Calculated properties

Compound & Space group & Case & lab value & Method & Remark & Result \\
\hline
PtOF$_2$ & P2$_1$2$_1$2, orthorhombic & - & - & r²SCAN+rVV10 & - & volume 11.5 Å³/atom \\
Zn$_3$GeO$_4$ & P2$_1$2$_1$2$_1$, orthorhombic & - & - & DFT (r2SCAN) & - & magnetic moment 0.00 μB/atom \\
La2ZnO2 & I4/mmm & - & - & DFT (r2SCAN) & - & bulk modulus 57 GPa \\
MgVBe$_2$ intermetallic & Pmm2, orthorhombic & - & - & DFT (r2SCAN) & the magnetic order is undecided & magnetic moment 0.00 μB/atom \\
Fe9Si & P4/mmm & - & - & DFT (r2SCAN) & - & bulk modulus 177 GPa \\
BaO & P42/mnm & - & BaO (Fm-3m): cohesive energy = 5.12 eV per atom (atomization enthalpy at 298 K, from measured heats, thermochemical cycle); BaO (cubic, Fm-3m): density = 5.992 g/cm³ (single crystal, 298 K) & DFT (r2SCAN) & - & density 4.71 g/cm³; energy above competing phases 96 meV/atom; cohesive energy 5.10 eV/atom \\
copper molybdenum oxide (CuMoO$_3$) & C2/c, monoclinic & - & - & r²SCAN+U & - & formation energy -1.47 eV/atom \\
rhodium vanadium sulfide (RhVS$_4$) & C222$_1$, orthorhombic & - & - & r²SCAN+rVV10 & - & computed band gap 0.00 eV \\
YCoZn4 & P-6m2 & - & - & DFT (r2SCAN) & - & volume 15.9 Å³/atom \\
HfMn$_2$Be$_3$ intermetallic & P6/mmm, hexagonal & spin polarisation off & - & DFT (r2SCAN) & - & formation energy 0.12 eV/atom \\
Fe$_4$Al$_2$GeSi & P4/mmm, tetragonal & - & - & DFT (r2SCAN) & the magnetic order is undecided & magnetic moment 0.09 μB/atom \\
ZrSnSiO$_6$ & P2$_1$/c, monoclinic & - & - & r²SCAN+rVV10 & - & density 5.57 g/cm³; energy above competing phases 128 meV/atom; cohesive energy 6.33 eV/atom \\
AlW3Mo2O12 & Cmmm & - & - & r²SCAN+U & - & magnetisation with spins free to turn 0.00 T; net moment per magnetic atom with spins free to turn 0.00 μB \\
FeIrSi & Pnma & - & - & DFT (r2SCAN) & - & volume 13.7 Å³/atom \\
SiO$_2$ & Pnma, orthorhombic & - & SiO2 (alpha, P3121): formation enthalpy = -910.94 kJ/mol (298 K) & DFT (r2SCAN) & - & formation energy -2.81 eV/atom \\
B$_2$O$_3$ & C2, monoclinic & - & B2O3 (P3121): volume = 9.05 Å³/atom (diffraction) & r²SCAN+rVV10 & - & volume 16.0 Å³/atom \\